Simulation summary

DFT-LDA gives a 2D form of ZrSSe (remark: without LO-TO splitting) a top zone-centre optical mode of 326 cm⁻¹.
r2SCAN meta-GGA predicts that cubic Laves phase LaAl2 (Fd-3m) (at 1.5 GPa) (remark: without LO-TO splitting) has a top zone-centre optical mode of 326 cm⁻¹.
DFT (PBEsol) predicts that TiC (Fm-3m) (at the lattice parameters of VC) (remark: without LO-TO splitting) has a top zone-centre optical mode of 660 cm⁻¹.
PET-OMAD-S (machine-learned potential) gives Zr3Ti5Si8 (Pmm2) (remark: without LO-TO splitting) a top zone-centre optical mode of 395 cm⁻¹.
revPBE gives NiRu (P4/mmm) (remark: without LO-TO splitting) a top zone-centre optical mode of 223 cm⁻¹.
PET-OMat-S (machine-learned potential) gives Ge2V2Te5 (P-3m1) (remark: without LO-TO splitting) a top zone-centre optical mode of 197 cm⁻¹.
EAM (force field) predicts that Au4Ag (C2/m) (remark: without LO-TO splitting) has a top zone-centre optical mode of 145 cm⁻¹.
DFT (PBE) gives Li3NbS4 (P-43m) (biaxial ε∥ = +2.25%, (001) plane) (remark: without LO-TO splitting) a top zone-centre optical mode of 469 cm⁻¹.
SevenNet-0 (machine-learned potential) predicts that Ta2AsP (P-6m2) (+1% strain applied along the [11-20] axis) (remark: without LO-TO splitting) has a top zone-centre optical mode of 300 cm⁻¹.
MS2 gives rutile SnO2 (P42/mnm) (remark: without LO-TO splitting) a top zone-centre optical mode of 761 cm⁻¹. Experiment gives it a highest zone-centre phonon of 781 cm⁻¹ (Raman).
vdW-DF2 gives SnPI (P3m1) (remark: without LO-TO splitting) a top zone-centre optical mode of 246 cm⁻¹.
DFT (PBEsol) gives InAlN2 (P3m1) (remark: without LO-TO splitting) a top zone-centre optical mode of 707 cm⁻¹.
DFT-LDA predicts that CuAu-ordered AlGaN2 (remark: without LO-TO splitting) has a top zone-centre optical mode of 704 cm⁻¹.
PET-OMat-S (machine-learned potential) gives HfZn2Ge (P4/mmm) (remark: without LO-TO splitting) a top zone-centre optical mode of 200 cm⁻¹.
rev-vdW-DF2 gives CdSnO2 (P4mm) (pressure: 1 GPa) (remark: without LO-TO splitting) a top zone-centre optical mode of 467 cm⁻¹.
DFT (PBEsol) predicts that CsAsCl4 (Cmmm) (remark: without LO-TO splitting) has a top zone-centre optical mode of 273 cm⁻¹.
r2SCAN meta-GGA gives Ga4P3As (Amm2) (pressure: 3 GPa) (remark: without LO-TO splitting) a top zone-centre optical mode of 379 cm⁻¹.
DFT-LDA gives In2Al2P3Bi (Pm) (remark: without LO-TO splitting) a top zone-centre optical mode of 375 cm⁻¹.
DFT (PBEsol) predicts that SrZrO3 (P4mm) (at the lattice parameters of SrTiO3) (remark: without LO-TO splitting) has a top zone-centre optical mode of 859 cm⁻¹.
r²SCAN+rVV10 gives PtS2 (P-3m1) (+3% strain applied along the [1-100] axis) (remark: doubtful: it relaxed to a cell whose proportions differ from the given one's by over 8%; without LO-TO splitting) a top zone-centre optical mode of 339 cm⁻¹. When PtS2 (P-3m1) is measured, the highest zone-centre phonon is 343 cm⁻¹ (film, Raman).
PBE+D3 predicts that Cu2O (Pn-3m) (+3% strain applied along the [111] axis) (remark: without LO-TO splitting) has a top zone-centre optical mode of 652 cm⁻¹. Measurements on unstrained Cu2O (cuprite, Pn-3m) find a highest zone-centre phonon of 605 cm⁻¹ (single crystal, infrared reflectance with Kramers-Kronig transformation).
DFT (PBE) predicts that zinc-blende ZnS (F-43m) (remark: without LO-TO splitting) has a top zone-centre optical mode of 260 cm⁻¹. Measurements on ZnS (F-43m) find a highest zone-centre phonon of 276.9 cm⁻¹ (inelastic neutron scattering at room temperature).
PET-MAD-S 1.6 (machine-learned potential) predicts that a 2D form of SnSSe (at the lattice parameters of WSSe) (remark: without LO-TO splitting) has a top zone-centre optical mode of 370 cm⁻¹.
DFT-LDA predicts that B2 IrAl (Pm-3m) (-2% strain applied along the [111] axis) (remark: without LO-TO splitting) has a top zone-centre optical mode of 332 cm⁻¹.